DFT results

formula	symmetry	system	functional	remark	result	experimental value
Ni (nickel)	-	+1.5% biaxial strain parallel to (110)	r2SCAN meta-GGA	-	DOS near E_F (about ±0.2 eV) 1.432 states/eV per atom; mean magnitude of the group velocity on the Fermi surface 3.180 10⁵ m/s; electron spin polarization in an energy window around E_F -80.63 %; maximum spin magnetic moment on a single atom 0.766 Bohr magnetons	unstrained Ni (Fm-3m): ordered moment 0.6 μB (for Ni, reduced to saturation at 0 K)
tetragonal Mg3BN3 (magnesium boron nitride)	P4/mmm	-	WC	-	C44 22.78 GPa; Poisson's ratio ν_H in the Hill approximation 0.306; longitudinal wave velocity of the polycrystalline aggregate 8.319 km s⁻¹; v_t (polycrystal) 4.398 km s⁻¹; Debye temperature derived from elastic moduli 660.1 K	-
Zn5HgSe3Te3	P3m1	-	Stillinger-Weber (force field)	-	minimum optical phonon frequency ω_min at the Γ point (imaginary modes negative) 27.62 1/cm	-
CrRh2Te4	C2/m	-	HSE06 hybrid DFT	-	magnetic moment 0.6 μB per atom	-
trigonal YbAg2P2	P-3m1	-	MACE-MPA-0 (machine-learned potential)	-	volume 20 Å³/atom	-
trigonal ZrMo3S2Te6	P3m1	-	r2SCAN+rVV10	-	calculated band-gap energy 0.0 eV	-
orthorhombic Ni2S	Cmcm	-	HSE03	-	calculated band-gap energy 0.0 eV	-
trigonal AgCo4Ni3	P3m1	-0.75% biaxial strain parallel to (0001)	HSE06 hybrid DFT	doubtful: the run may have ended in a false, metastable or unconverged electronic or spin state	DOS near E_F (about ±0.2 eV) 0.251 states/eV per atom; electron spin polarization in an energy window around E_F -17.19 %; maximum spin magnetic moment on a single atom 2.152 Bohr magnetons	-
trigonal CoNi3Au3In3	P3m1	-	DFT (PBEsol)	-	formation energy from the elements 0.0 eV per atom	-
cubic YPb3	Pm-3m	-	DFT (PBEsol)	doubtful	DOS near E_F (about ±0.2 eV) 0.541 states/eV per atom; mean magnitude of the group velocity on the Fermi surface 6.070 10⁵ m/s	-
triclinic SrAsP2	P-1	-	GLLB-SC	-	calculated band-gap energy 1.3 eV	-
rhombohedral Pb5Mg2Se2Te5	R3m	(0001) biaxial strain, ε_∥ = +1.5%, ε_⊥ = 0	HSE06 hybrid DFT	-	calculated minimum direct band gap 1.025 eV; E_strained − E_unstrained 4.290 meV per atom; average in-plane stress (σ_xx + σ_yy)/2 (tensile > 0) 1.474 GPa	-